Compound; Symmetry; Case; Theory; Calculated band-gap energy [eV]; lab value
ZrMoO5; Pm; +2% equibiaxial strain in (010); PBE0@PBE; 3.31; -
rutile HfO2; P42/mnm; -; r²SCAN; 4.53; HfO2 (phase not stated): band gap 5.6 eV (approximate, gate dielectric)
Mg2Pb3Se5; I4/mmm; +1.6% uniaxial deformation along [100]; HSE03; 0.89; -
Cs5NaSe3; P-62m; -; HSE06@PBE; 2.07; -
CaMg2N2; P-3m1; -; r²SCAN; 2.78; band gap 3.2 eV (trigonal P-3m1, powder, 300 K, diffuse reflectance)
FeTe; Cmme; -; DFT-LDA; 0.00; -
Ga2SeS; P-6m2; at 1 GPa; HSEsol; 1.80; -
Y2ZrO5; C2/c; -; GGA-PBEsol; 4.27; -